Calculated properties

With LDA, we obtain for Zn3SnSe4 (space group I-42m) a cell volume per atom of 24.6 Å³ per atom. Experimentally, SrNb2O6 (P21/c) has a volume of 13.18 Å³/atom (diffraction). With LDA, we obtain for SrNb₂O₆ (strontium niobium oxide) (space group P3̄1m) a cell volume per atom of 13.6 Å³ per atom. Calculations on intermetallic Mg₈Ag₂In (space group Imm2) with PBEsol yield a cell volume per atom of 20.9 Å³ per atom. With r²SCAN, we obtain for TiV₃S₈ (titanium vanadium sulfide) (space group Immm) a cell volume per atom of 17.9 Å³ per atom. With PBEsol, we obtain for Sr₄CaCdN₂Bi₂ (space group P4/mmm) a cell volume per atom of 25.4 Å³ per atom. With rev-vdW-DF2, we obtain for SnPt2O6 (space group C2/m) a cell volume per atom of 12.4 Å³ per atom. With PET-OMat-S (machine-learned potential), we obtain for SrAg₂GeS₄ (space group I222) a cell volume per atom of 23.2 Å³ per atom. With PBEsol, we obtain for Sc10Bi5Sb3Te2 (space group Amm2) a cell volume per atom of 25.3 Å³ per atom.